{"formula": "O₆Si₂Sn", "sg": "C2", "case": "under 8 GPa pressure", "xc": "DFT-LDA", "maximum distance from O to its first-shell neighbors [angstrom]": 1.648, "volume change [%]": -19.62}
{"formula": "Ge₂NiSi₂Ti", "sg": "C2", "xc": "DFT-LDA", "mean density of states in a window of roughly ±0.2 eV centred on E_F [states/eV per atom]": 0.528}
{"formula": "Ni2GeSi", "sg": "Pmc21", "xc": "PET-OMat-S (machine-learned potential)", "B_0 [GPa]": 148}
{"formula": "aluminium niobate", "sg": "I4₁/a", "case": "under 5 GPa pressure", "xc": "DFT (PBEsol)", "mean atomic volume [Å3/atom]": 9.4}
{"formula": "ordered Sc₀.₂₅Al₀.₇₅N", "sg": "P3m1", "case": "under 4 GPa pressure", "xc": "DFT (PBEsol)", "mean atomic volume [Å3/atom]": 11.1}
{"formula": "ferroelectric LiNbO3", "sg": "R3c", "case": "+3% biaxial strain in the (0001) plane", "xc": "HSE06@PBE", "calculated energy gap [eV]": 5.36, "observed": "unstrained LiNbO3 (R3c): band gap 3.97 eV (optical absorption edge)"}
{"formula": "BaSrTi2O6", "sg": "Amm2", "case": "+2.4% biaxial strain in the (001) plane, other dimensions held", "xc": "DFT (PBEsol)", "mean distance to the closest neighbouring atom [angstrom]": 2.058, "minimum first-shell distance around O [angstrom]": 1.865, "maximum distance from O to its first-shell neighbors [angstrom]": 2.139}
{"formula": "InRu", "sg": "Pm3̄m", "xc": "PET-OMat-S (machine-learned potential)", "mean atomic volume [Å3/atom]": 16.9}
{"formula": "C₇HfTa₄W₂", "sg": "R3m", "case": "(0001) biaxial strain, ε = +1.5%", "xc": "r2SCAN meta-GGA", "ε_zz (z normal to the (0001) plane) [%]": -1.259}
{"formula": "CN₄Ta₂V₃", "sg": "I4/mmm", "xc": "PET-MAD-S 1.6 (machine-learned potential)", "C44 [GPa]": 100.7}
{"formula": "ordered Na₀.₅Li₀.₅Si", "sg": "Imm2", "case": "under 6 GPa pressure", "xc": "DFT-LDA", "calculated energy gap [eV]": 0.00}
{"formula": "CdHgS2", "sg": "P3m1", "xc": "r2SCAN meta-GGA", "mean atomic volume [Å3/atom]": 25.8}
{"formula": "AgIr", "sg": "Cmmm", "xc": "DFT (PBE)", "calculated energy gap [eV]": 0.00}
{"formula": "ScAl3O6", "sg": "Cm", "xc": "MACE-MPA-0 (machine-learned potential)", "E_f [eV per atom]": -3.19}
{"formula": "LiCaCrF6", "sg": "P-31c", "case": "+6.75% shear strain between [1-100] and [0001]", "xc": "DFT (PBEsol)", "magnetic moment [Bohr magnetons per atom]": 0.33}
{"formula": "Hf2Zr2Se5Te3", "sg": "Pm", "case": "+2.4% biaxial strain in the (100) plane, other dimensions held", "xc": "PBE+D3(BJ)", "mean distance to the closest neighbouring atom [angstrom]": 2.729, "minimum first-shell distance around Zr [angstrom]": 2.677, "maximum distance from Zr to its first-shell neighbors [angstrom]": 2.927}